Computed values

| formula | space group | system | theory | remark | calculated energy band gap [eV] | experimental value |
|---|---|---|---|---|---|---|
| Cs2AgBiBr6 | Fm-3m | on the r2SCAN+rVV10 structure | HISS | - | 2.4 | band gap = 2.19 eV (double perovskite) |
| monoclinic YCd₄O₁₀B₃ | #8 | on the r2SCAN structure | PBEsol-1/2 | - | 4.7 | - |
| perovskite ZrBaS₃ | #62 | on the r2SCAN+rVV10 structure | B3LYP | - | 2.2 | band gap = 1.92 eV (single crystal, 295 K, band-to-band photoluminescence) |
| hexagonal Li₃N | #191 | on the r2SCAN structure | LC-ωPBE | - | 6.7 | band gap = 2.2 eV (300 K) |
| TeI4 | I41/amd | - | HSE06 | - | 2.7 | - |
| orthorhombic Tl₃PS₄ | #62 | - | B3LYP | it relaxed far from the starting structure | 3.6 | band gap = 2.0 eV (from S K emission and absorption edges, error 0.2 eV, X-ray emission and absorption) |
| cubic Mg₂Si | #225 | on the r2SCAN structure | r2SCAN0 | - | 1.3 | band gap = 0.77 eV (antifluorite, 0 K, indirect) |
| trigonal Rb₃Sb₂Br₉ | #164 | on the r2SCAN+rVV10 structure | PBE0 | - | 3.0 | optical gap = 2.48 eV |